Simulation summary

formula	space group	experiment	theory	incompressibility [GPa]
NiPd4O5	Ama2, #40	-	r2SCAN+U	174
Na2B3C3	P63/mcm	-	r²SCAN	123
TiV2O6	Cm	-	r2SCAN+U	151
La2RhIrB2	P21, #4	-	r²SCAN	111
In3Ta2O6	C2/m, #12	-	r2SCAN+rVV10	87
LaGaO	Cmcm	-	r²SCAN	63
Cd2Se7O16	P1, #1	-	r²SCAN	21
PbBi2Si3O9(TeO3)	P213, #198	-	r²SCAN	65
Tm3O4F	C2/m, #12	-	r²SCAN	79
Sc2InP	P63/mmc, #194	-	r²SCAN	73
HgCdI4 (cadmium tetraiodomercurate(II))	P-1, #2	-	r²SCAN	9
Mn2PdO6	Pbcn, #60	-	r2SCAN+U	224
Be4TeSe3	I-42m	-	r2SCAN+rVV10	75
CuInGaPSe2	Imm2, #44	-	r2SCAN+rVV10	72
La3Pd6Ga2	Im-3m	-	r²SCAN	78
Lu2MoO6	P2/c, #13	-	r2SCAN+U	174
KTlIn2Se4	I422, #97	-	r2SCAN+rVV10	29
perovskite calcium tin oxide	-	bulk modulus = 167.2 GPa (powder, ultrasonic interferometry)	r²SCAN	166
Te3Se	P3121, #152	-	r2SCAN+rVV10	22
Zn2CoMn9N12	P-3m1, #164	-	r²SCAN	225
LiNi3	Pm-3m, #221	-	r²SCAN	148
ZnAlSbTe	Pmn21, #31	-	r2SCAN+rVV10	54
Pt5Hf4SnS20	C2/m, #12	-	r2SCAN+rVV10	41
HfSnSe4	P2/c	-	r2SCAN+rVV10	31
ZnAl2GeSb4	Pmn21, #31	-	r2SCAN+rVV10	56
Li3Ti2V3FeCo4Ge5	Imm2, #44	-	r2SCAN+rVV10	173
Tl4TiSnO6	P21/m	-	r2SCAN+U	21
MgBe4S5	P21, #4	-	r2SCAN+rVV10	89
Th4C3	Pm-3m, #221	-	GGA-PBEsol	120
Cs2Ni3HfTe6	R-3m	-	r²SCAN	19
Ga3Al	Cm	-	r²SCAN	66
TaO(AsO4)	P212121, #19	-	r²SCAN	57